Computed values

compound  symmetry  case  functional  result  measured
InGa2Bi3  P3m1  at 1.5 GPa  PBEsol  lattice constant a 4.509 Å; lattice constant c 11.11 Å; density 7.481 g/cm³; mean distance to the nearest neighbour 2.736 Å; mean distance from the Bi site to its 4 nearest neighbours 2.768 Å  -
ordered Sn0.5Ge0.25Si0.25  Cm  uniaxial [100] strain of -0.8%  PBE  lattice constant a 22.24 Å; lattice constant b 4.334 Å; lattice constant c 7.119 Å; density 4.911 g/cm³; mean distance to the nearest neighbour 2.549 Å; shortest distance from Si to its first shell of neighbours 2.357 Å  -
ordered Sc0.8In0.2N  Immm  biaxially strained by +1.5% in the (100) plane  PBEsol  lattice constant a 3.175 Å; lattice constant b 4.579 Å; lattice constant c 16.15 Å; density 5.158 g/cm³; mean distance to the nearest neighbour 2.236 Å; shortest distance from N to its first shell of neighbours 2.207 Å  -
PtNF  P3m1  at 2 GPa  rev-vdW-DF2  lattice constant a 3.062 Å; lattice constant c 4.496 Å; density 10.37 g/cm³; mean distance to the nearest neighbour 2.090 Å; mean distance from the N site to its 3 nearest neighbours 2.027 Å  -
Sn5Ge7  C2  -  r2SCAN  lattice constant a 8.897 Å; lattice constant b 8.964 Å; lattice constant c 7.541 Å; density 6.085 g/cm³; mean distance to the nearest neighbour 2.587 Å; β of the conventional cell 90.34 °  -
NaNbS3  R3c  -  PBEsol  lattice constant a 6.656 Å; lattice constant c 16.39 Å; density 3.360 g/cm³; mean distance to the nearest neighbour 2.391 Å  -
W8CoNiSi2  P422  -  PBEsol  lattice constant a 5.906 Å; lattice constant c 4.834 Å; density 16.19 g/cm³; mean distance to the nearest neighbour 2.480 Å  -
Zn2GaAl3O8  Cm  -1.5% biaxial strain in the (001) plane  PBE  lattice constant a 17.09 Å; lattice constant b 3.071 Å; lattice constant c 5.489 Å; density 4.739 g/cm³; mean distance to the nearest neighbour 1.912 Å; shortest distance from Al to its first shell of neighbours 1.761 Å  -
BaMnGe  P4/nmm  -1.6% biaxial strain in the (001) plane  PBE  lattice constant a 4.260 Å; lattice constant c 9.706 Å; density 4.995 g/cm³; mean distance to the nearest neighbour 2.806 Å; shortest distance from Mn to its first shell of neighbours 2.542 Å; longest distance from Mn to its first shell of neighbours 2.542 Å  unstrained BaMnGe (P4/nmm): a = 4.521, c = 7.906 Å (diffraction)
NaTaS3  R3m  P = 2 GPa  r2SCAN  lattice constant a 6.748 Å; lattice constant c 8.474 Å; density 4.474 g/cm³; mean distance from the Na site to its 12 nearest neighbours 3.416 Å  -
GaAlNP  Pmm2  biaxially strained by -0.5% in the (010) plane  PBE  lattice constant a 3.494 Å; lattice constant b 3.581 Å; lattice constant c 4.925 Å; density 3.817 g/cm³; mean distance to the nearest neighbour 2.078 Å; shortest distance from N to its first shell of neighbours 1.969 Å  -
demicheleite-(I) (BiSI)  Pnma  -3% uniaxial strain along [100]  r2SCAN+D3(BJ)  lattice constant a 8.346 Å; lattice constant b 4.184 Å; lattice constant c 10.53 Å; density 6.649 g/cm³; mean distance to the nearest neighbour 2.804 Å; shortest distance from S to its first shell of neighbours 2.596 Å  BiSI (Pnma): a = 8.513, b = 4.176, c = 10.262 Å (powder X-ray diffraction, on the paper's own axes); unstrained BiSI (paraelectric phase I, Pnma): density 6.6 g/cm³
Fe3CoPdNi7  Pmm2  -  PBEsol  lattice constant a 3.527 Å; lattice constant b 3.567 Å; lattice constant c 10.49 Å; density 9.359 g/cm³; mean distance to the nearest neighbour 2.456 Å; shortest distance from Fe to its first shell of neighbours 2.431 Å  -
TiCoNi2Al2  Amm2  P = 12 GPa  r2SCAN  lattice constant a 3.992 Å; lattice constant b 3.982 Å; lattice constant c 8.752 Å; density 6.639 g/cm³; mean distance to the nearest neighbour 2.378 Å; shortest distance from Ni to its first shell of neighbours 2.353 Å  -
In3GaAlP5  Imm2  -  r2SCAN  lattice constant a 4.041 Å; lattice constant b 4.041 Å; lattice constant c 28.71 Å; density 4.222 g/cm³; mean distance to the nearest neighbour 2.451 Å; shortest distance from P to its first shell of neighbours 2.393 Å  -
InScO3  P3m1  -  PBEsol  lattice constant a 3.371 Å; lattice constant c 5.949 Å; density 5.892 g/cm³; mean distance to the nearest neighbour 2.115 Å  -
ordered Ge0.25Sn0.75C  R3m  P = 15 GPa  PBEsol  lattice constant a 3.049 Å; lattice constant c 40.01 Å; density 7.373 g/cm³; mean distance to the nearest neighbour 1.970 Å; mean distance from the Sn site to its first shell of neighbours 2.095 Å  -
CdSnO3  C2/m  -3% biaxial strain in the (010) plane  PBE  lattice constant a 13.55 Å; lattice constant b 3.407 Å; lattice constant c 6.303 Å; density 6.611 g/cm³; mean distance to the nearest neighbour 2.051 Å; shortest distance from Cd to its first shell of neighbours 2.138 Å  unstrained CdSnO3 (perovskite type, Pnma): density 7.615 g/cm³ (X-ray cell volume)
VMn3O8  Pmmm  -  PBE  lattice constant a 2.861 Å; lattice constant b 6.313 Å; lattice constant c 6.354 Å; density 4.974 g/cm³; mean distance to the nearest neighbour 1.897 Å; shortest distance from O to its first shell of neighbours 1.891 Å  -
ordered Sn0.25Ge0.75S0.25Se0.75  Pm  -  rev-vdW-DF2  lattice constant a 4.433 Å; lattice constant b 3.900 Å; lattice constant c 11.00 Å; density 5.286 g/cm³; mean distance to the nearest neighbour 2.561 Å; β of the conventional cell 90.12 °  -
Li2MnFeO4  P2  uniaxial [010] strain of +0.75%  PBEsol  lattice constant a 2.862 Å; lattice constant b 5.946 Å; density 4.508 g/cm³; mean distance to the nearest neighbour 1.968 Å; shortest distance from Fe to its first shell of neighbours 1.909 Å; mean transverse strain -0.227 %  -
Cd3Be3SSe5  P3m1  -1.5% biaxial strain in the (0001) plane  PBE  lattice constant a 3.890 Å; lattice constant c 20.23 Å; density 4.956 g/cm³; mean distance to the nearest neighbour 2.337 Å; shortest distance from Se to its first shell of neighbours 2.208 Å; longest distance from Se to its first shell of neighbours 2.636 Å  -
orthorhombic germanium selenide  -  uniaxial [001] strain of -3%  rev-vdW-DF2  lattice constant a 11.14 Å; lattice constant b 3.951 Å; lattice constant c 4.240 Å; density 5.394 g/cm³; mean distance to the nearest neighbour 2.576 Å; shortest distance from Ge to its first shell of neighbours 2.576 Å  GeSe (orthorhombic alpha-GeSe, Pnma): a = 10.833, b = 3.836, c = 4.395 Å (single crystal, 250.7 K, Pnma setting, single-crystal XRD, on the paper's own axes); unstrained GeSe (orthorhombic, Pnma): density 5.52 g/cm³
wurtzite beryllium telluride  P63mc  biaxially strained by -0.75% in the (0001) plane  PBE  lattice constant a 3.961 Å; lattice constant c 6.602 Å; density 5.058 g/cm³; mean distance to the nearest neighbour 2.437 Å; shortest distance from Te to its first shell of neighbours 2.437 Å; longest distance from Te to its first shell of neighbours 2.459 Å  unstrained BeTe (zincblende, F-43m): density 5.09 g/cm³ (calculated (X-ray) density)